| Formula | Symmetry | expt. | Functional | Result |
|---|---|---|---|---|
| Na<sub>2</sub>V<sub>3</sub>O<sub>7</sub> | #147 | Na2V3O7 (P31c): volume 13.60 Å³/atom (diffraction) | r2SCAN+U | volume 13.5 Å³ per atom |
| Nb<sub>4</sub>Co<sub>8</sub>Al<sub>3</sub>Si | #123 | - | r²SCAN | density 7.63 g/cm³; energy above competing phases 19 meV/atom; cohesive energy 5.39 eV/atom; states at Fermi level 0.13 per eV per atom |
| K<sub>5</sub>CoO<sub>2</sub>S | #123 | - | r2SCAN+rVV10 | density 2.27 g/cm³; energy above competing phases -5 meV/atom; cohesive energy 3.29 eV/atom |
| NaSrHfNbO<sub>6</sub> | #216 | - | r²SCAN | formation energy -3.17 eV per atom |
| Rb<sub>2</sub>CuMnBr<sub>6</sub> | #128 | - | r2SCAN+U+rVV10 | volume 28.8 Å³ per atom |
| Mg<sub>4</sub>Fe<sub>3</sub>O<sub>8</sub> | #71 | - | r2SCAN+U | formation energy -2.33 eV per atom |
| MnSiF<sub>6</sub> | #149 | - | r2SCANh | magnetic moment 0.00 μB per atom |
| Be<sub>2</sub>AlNbN<sub>4</sub> | #82 | - | r²SCAN | magnetic moment 0.00 μB per atom |
| BaAg<sub>2</sub>Hg<sub>2</sub>O<sub>4</sub> | #125 | - | r2SCAN+rVV10 | formation energy -0.95 eV per atom |
| La<sub>13</sub>Mn<sub>2</sub>Cu<sub>2</sub>Ag<sub>2</sub> | #71 | - | r²SCAN | formation energy -0.01 eV per atom |
| Tl<sub>2</sub>InGaTe<sub>4</sub> | #121 | Tl2InGaTe4 (alloy, I4/mcm): band gap 0.88 eV (photocurrent spectrum) | HSE06 | calculated least direct gap 1.13 eV; density 6.96 g/cm³; energy above competing phases 2 meV/atom |
| RuCuAl<sub>2</sub> | #225 | - | r²SCAN | density 6.94 g/cm³; cohesive energy 4.82 eV/atom; states at Fermi level 0.37 per eV per atom |